DFT results

According to r²SCAN, BeGa2GeN4 [I-4] has a computed band gap of 3.0 eV.
At the r²SCAN level, CaBiGaB2O7 [Cmm2] shows a shear modulus μ of 76 GPa and an E of 195 GPa.
According to r²SCAN, the (20-1) surface of Pd2Pt2In [C2/c] has a γ_surf of 1.3 J m⁻².
According to r²SCAN, Nb4Tc2O15 [P-1] has a density of 5.41 g/cm^3, an energy above the convex hull of competing phases of 33 meV/atom and an energy of cohesion of 6.26 eV atom⁻¹.
According to r2SCAN+U, NaMg6NiO8 [I4/mmm] has an atomic volume of 9 Å^3/atom.
According to r2SCAN+rVV10, MnCuZnP2 [Pmc2_1] has a density of 5.26 g/cm^3, an energy above the convex hull of competing phases of 124 meV/atom, an energy of cohesion of 3.51 eV atom⁻¹ and a DOS(E_F) of 0.25 per eV per atom.
At the r²SCAN level, Cu4I3Br [I-42m] shows a ΔH_f of -0.2 eV atom⁻¹.
According to r²SCAN, Mn2HgCd [P4/mmm] has a density of 9.68 g/cm^3, an energy of cohesion of 1.96 eV atom⁻¹ and a DOS(E_F) of 0.296 per eV per atom.
At the r2SCAN+rVV10 level, GeTeS [Pmmn] shows a net magnetic moment μ of 0.0 μB/atom.
At the GGA-PBEsol level, Ti6Cr6Ge3SiSb2 [P-6] shows an atomic volume of 15 Å^3/atom.
According to r²SCAN, scandium(III) selenide [R-3c] has a net magnetic moment μ of 0.0 μB/atom.
At the r²SCAN level, MnAlSi2 [Cmcm] (remark: the magnetic order is undecided) shows a largest local moment of 2.18 μ_B, a μ_0M of 0.00 T, an absolute value of the spin polarization at E_F of 0.00 % and an energy of the lowest non-ferromagnetic order relative to the ferromagnetic state of -1 meV per magnetic atom.
According to r²SCAN, YMn4Fe8 [Fmm2] has a largest local moment of 3.61 μ_B, a μ_0M of 1.25 T, an absolute value of the spin polarization at E_F of 31 % and an energy of the lowest non-ferromagnetic order relative to the ferromagnetic state of -84 meV per magnetic atom.
At the r²SCAN level, Pt4Au5P [C2/m] shows a ΔH_f of -0.1 eV atom⁻¹.
When Sr2Si (Pnma) is measured, the formation enthalpy is -119.1 kJ/mol (powder, 298 K, Knudsen effusion mass spectrometry and weight loss). According to r²SCAN, cubic Sr2Si [Fm-3m] has a ΔH_f of -0.5 eV atom⁻¹.
According to HSE06, Ga2NbO5 [P-1] has a computed band gap of 0.0 eV.
At the r²SCAN level, Fe2P3O10Cl [Pc] shows a largest local moment of 3.88 μ_B, a μ_0M of 0.00 T and an energy of the lowest non-ferromagnetic order relative to the ferromagnetic state of -27 meV per magnetic atom.
According to r2SCAN+rVV10, TiV2S7 [P2_1/m] (remark: the magnetic order is undecided) has a net magnetic moment μ of 0.0 μB/atom.
At the r²SCAN level, Y2MnFeO6 [P2_1/c] (remark: not an altermagnet) shows a current spin polarization along the optimal direction of 0.00 %, a largest altermagnetic band splitting of 0.00 eV and a mean altermagnetic band splitting of 0.000 eV.
According to r2SCAN+rVV10, GaSn3S7 [R-3] has a shear modulus μ of 23 GPa and an E of 57 GPa.
At the r²SCAN level, Mn5Si3C [P6_3/mcm] shows a largest local moment of 2.56 μ_B, a μ_0M of 1.38 T, an absolute value of the spin polarization at E_F of 44 % and an energy of the lowest non-ferromagnetic order relative to the ferromagnetic state of 48 meV per magnetic atom.
At the r2SCAN+U level, Fe10O13(OH)4·4H2O [C2] shows a net magnetic moment μ of 0.0 μB/atom.
According to r²SCAN, Mn9Cu3Ga4 [P4/mmm] has a net magnetic moment μ of 0.0 μB/atom.
According to r2SCAN+U+rVV10, Fe7Si3O10(OH)8 [P1] (remark: the magnetic order is undecided) has a net magnetic moment μ of 0.6 μB/atom.